{"compound": "SnAl2HfO6", "space_group": "P4/mmm, #123", "method": "RPBE", "remark": "doubtful", "hole mass (harmonic mean over directions) [m_e]": 0.378}
{"compound": "MoWN2", "space_group": "P3m1, #156", "system": "-0.5% biaxial strain in the (10-10) plane", "method": "DFT-PBE", "volume [Å³/atom]": 10.1}
{"compound": "Pd2CoNi", "space_group": "P3m1, #156", "method": "BLYP", "net magnetic moment [μB/atom]": 0.77}
{"compound": "cubic PbTiO3", "space_group": "Pm-3m, #221", "method": "revTPSS", "remark": "doubtful", "mean electron effective mass [m_e]": 0.68}
{"compound": "WMoO6", "space_group": "P4/nmm, #129", "method": "DFT-r2SCAN", "volume [Å³/atom]": 14.1}
{"compound": "CoPt2NiSi2", "space_group": "R-3m, #166", "method": "DFT (LDA)", "volume [Å³/atom]": 14.0}
{"compound": "stishovite (SiO2)", "space_group": "P4_2/mnm, #136", "method": "GW (G0W0 from PBE)", "calculated smallest direct gap [eV]": 7.777, "measured": "optical gap 8.75 eV (single crystal, 290 K, optical absorption threshold)"}
{"compound": "Sr2MgWO6", "space_group": "P4/mbm", "method": "DFT-PBEsol", "density [g/cm³]": 6.338, "mean distance to the nearest neighbour [Å]": 2.053, "lattice constant a [Å]": 5.533, "lattice constant c [Å]": 8.206}
{"compound": "Ca2Cr2O5", "space_group": "Pbam", "system": "-1% biaxial strain in the (001) plane", "method": "DFT-PBEsol", "remark": "not the ground state", "net magnetic moment [μB/atom]": 0.66}
{"compound": "Hf3NbN4", "space_group": "C2/c, #15", "method": "PET-MAD-S 1.6 (machine-learned potential)", "transverse speed of sound in a polycrystal [km/s]": 3.225, "elastic Debye temperature [K]": 473.3}
{"compound": "InGaN2", "space_group": "Pmn2_1, #31", "method": "PBE0@PBE", "calculated smallest direct gap [eV]": 1.954, "measured": "In0.5Ga0.5N (alloy, wurtzite, P63mc): band gap 1.75 eV (film, 295 K, optical absorption)"}
{"compound": "ZrPb", "space_group": "Pnma", "method": "DFT (LDA)", "density of states within about 0.2 eV of the Fermi level [states/eV per atom]": 0.342}
{"compound": "ZrTiSi2", "space_group": "Pmn2_1, #31", "system": "+1.2% biaxial strain in the (001) plane", "method": "PET-OMat-S (machine-learned potential)", "energy relative to the unstrained cell [meV/atom]": 4.195, "mean in-plane stress, positive in tension [GPa]": 3.360}
{"compound": "Ga3AlN4", "space_group": "P-43m, #215", "system": "+1% uniaxial strain along [111]", "method": "DFT-PBE", "energy relative to the unstrained cell [meV/atom]": 1.216, "uniaxial stress, positive in tension [GPa]": 3.515}
{"compound": "Sn4S7Se", "space_group": "R3m, #160", "system": "-0.75% uniaxial strain along [1-100]", "method": "DFT-PBE", "remark": "doubtful", "hole mass (harmonic mean over directions) [m_e]": 1.046}
{"compound": "ZrS2", "space_group": "Fm-3m", "method": "DFT-PBEsol", "density [g/cm³]": 4.360, "mean distance to the nearest neighbour [Å]": 2.678, "lattice constant a [Å]": 6.186, "mean distance from the S site to its 4 nearest neighbours [Å]": 2.678, "measured": "ZrS2 (phase not stated): density 3.87 g/cm³ (hexagonal)"}
{"compound": "HfO2", "space_group": "P42/nmc", "system": "+0.5% uniaxial strain along [001]", "method": "HSE06@PBE", "calculated band gap [eV]": 6.48, "measured": "unstrained HfO2 (phase not stated): band gap 5.8 eV (approximate)"}
{"compound": "LaYTa2O8", "space_group": "C2, #5", "method": "DFT-PBEsol", "lattice constant a [Å]": 7.050, "lattice constant b [Å]": 11.12, "lattice constant c [Å]": 5.084, "density [g/cm³]": 7.757, "mean distance to the nearest neighbour [Å]": 1.978, "β of the conventional cell [°]": 129.6}
{"compound": "CoTe2", "system": "isolated sheet, -1% biaxial strain in its plane", "method": "MS2", "work function [eV]": 5.35}
{"compound": "Al4P3Sb", "space_group": "Amm2", "method": "DFT-PBE", "lattice constant a [Å]": 4.016, "lattice constant b [Å]": 8.049, "lattice constant c [Å]": 11.38, "density [g/cm³]": 2.914, "mean distance to the nearest neighbour [Å]": 2.423}
{"compound": "hexagonal MoSi2", "method": "DFT-PBE", "remark": "without LO-TO splitting", "highest zone-center phonon frequency [cm-1]": 406, "measured": "MoSi2 (I4/mmm): highest zone-centre phonon 440 cm⁻¹ (Raman scattering)"}
{"compound": "LaLuAl2O6", "space_group": "P4/mmm, #123", "method": "DFT-PBEsol", "volume [Å³/atom]": 10.2}
{"compound": "TiTa3Co8", "space_group": "P3m1, #156", "system": "+0.75% uniaxial strain along [0001]", "method": "MACE-MPA-0 (machine-learned potential)", "energy relative to the unstrained cell [meV/atom]": 0.431, "uniaxial stress, positive in tension [GPa]": 1.462}
{"compound": "Ca2InNiO5", "space_group": "Ima2", "method": "PBE+U", "volume [Å³/atom]": 13.1}